Calculated properties

[DFT-PBEsol] hafnium niobium tantalum carbide Hf2Nb2TaC5 (R3m, No. 160): enthalpy of formation = -0.8 eV per atom
[DFT-PBE] Ba2ZrTiO6 (P4/mmm): enthalpy of formation = -3.2 eV per atom
[DFT (LDA)] molybdenum rhenium selenide MoReSe4 (P-6m2, No. 187) (remark: doubtful: it includes the strain energy of another functional's geometry): enthalpy of formation = -0.4 eV per atom
[rVV10] ordered SnGeTe2.25S0.75 (P1, No. 1): enthalpy of formation = -0.2 eV per atom
[DFT-PBEsol] ordered Zr0.25Ti0.75N (R-3m, No. 166) (remark: doubtful: it includes the strain energy of another functional's geometry): enthalpy of formation = -1.9 eV per atom
[PBE+D3] InBNP (P3m1, No. 156): enthalpy of formation = 0.4 eV per atom
[r2SCAN+rVV10] PtIrGe (F-43m) (remark: doubtful: it includes the strain energy of another functional's geometry): enthalpy of formation = -0.3 eV per atom
[PET-MAD-S 1.6 (machine-learned potential)] Pt4GeHf (P-6m2, No. 187): enthalpy of formation = -0.6 eV per atom
[LAK] tin tungsten oxide SnWO5 (Amm2, No. 38) (remark: doubtful: it includes the strain energy of another functional's geometry): enthalpy of formation = -2.0 eV per atom
[DFT-PBE] potassium vanadium sulfide KVS2 (R3m, No. 160) (remark: doubtful: it includes the strain energy of another functional's geometry): enthalpy of formation = -1.0 eV per atom
[MACE-MPA-0 (machine-learned potential)] potassium bismuth hafnium oxide KBiHf2O6 (Amm2, No. 38): enthalpy of formation = -2.9 eV per atom
[DFT-PBEsol] TaCoCuAl (Pmm2): enthalpy of formation = 0.0 eV per atom
[PET-OMat-S (machine-learned potential)] intermetallic Hf3Cu (Pm-3m, No. 221): enthalpy of formation = 0.1 eV per atom
[DFT (LDA)] 15R-ZnS (R3m), started as R3m (form 2) (remark: doubtful: it includes the strain energy of another functional's geometry): enthalpy of formation = -0.9 eV per atom; vs measured: ZnS (F-43m): formation enthalpy -1.07 eV/atom (298 K, thermochemical tables)
[DFT-PBEsol] ZnGa2GeO6 (I4/m, No. 87): enthalpy of formation = -1.3 eV per atom
[rev-vdW-DF2] ordered Sn0.5Ge0.5O2 (P-3m1, No. 164): enthalpy of formation = -1.6 eV per atom
[rev-vdW-DF2] Sr2ZrRuO6 (I4/m) (remark: doubtful: it includes the strain energy of another functional's geometry): enthalpy of formation = -2.8 eV per atom
[DFT-r2SCAN] lead bismuth tin oxide PbBi2SnO6 (R3, No. 146) (remark: doubtful: it includes the strain energy of another functional's geometry): enthalpy of formation = -1.4 eV per atom
[LAK] BaMoP2O8 (C2/m, No. 12) (remark: doubtful: it includes the strain energy of another functional's geometry): enthalpy of formation = -2.7 eV per atom
[vdW-DF-cx] niobium titanium silicide NbTi3Si4 (Pm, No. 6): enthalpy of formation = -0.8 eV per atom
[PW91] TaSi4C5 (R3m, No. 160) (remark: doubtful: it includes the strain energy of another functional's geometry): enthalpy of formation = -0.1 eV per atom
[PW91] Ti2P4Te (P-6m2, No. 187): enthalpy of formation = 0.0 eV per atom
[SevenNet-l3i5 (machine-learned potential)] Au4Ag5Sn3 (P3m1): enthalpy of formation = 0.0 eV per atom
[PET-OMat-S (machine-learned potential)] CdMoCl6 (R-3m) (remark: doubtful: it includes the strain energy of another functional's geometry): enthalpy of formation = -1.1 eV per atom
[r2SCAN+rVV10] YRe2SiC (Cmcm, No. 63) (remark: doubtful: it includes the strain energy of another functional's geometry): enthalpy of formation = -0.6 eV per atom
[DFT (LDA)] TiGe3Si2N8 (Pm, No. 6) (remark: doubtful: it includes the strain energy of another functional's geometry): enthalpy of formation = -0.9 eV per atom
[DFT-r2SCAN] ordered In0.5Sc0.5N (P3m1, No. 156) (remark: doubtful: it includes the strain energy of another functional's geometry): enthalpy of formation = -1.0 eV per atom
[DFT-PBEsol] intermetallic Sc3Ta2 (P3m1, No. 156): enthalpy of formation = 0.2 eV per atom
[MACE-MPA-0 (machine-learned potential)] GeZnO2 (Pmn21): enthalpy of formation = -1.3 eV per atom
[DFT-PBE] titanium germanide TiGe2 (I4/mmm, No. 139): enthalpy of formation = -0.3 eV per atom
[SCAN] ordered RbTa0.5Nb0.5O3 (Pm, No. 6) (remark: doubtful: it includes the strain energy of another functional's geometry): enthalpy of formation = -2.8 eV per atom
[TPSS] MgPbSSe (P3m1, No. 156) (remark: doubtful: it includes the strain energy of another functional's geometry): enthalpy of formation = -0.8 eV per atom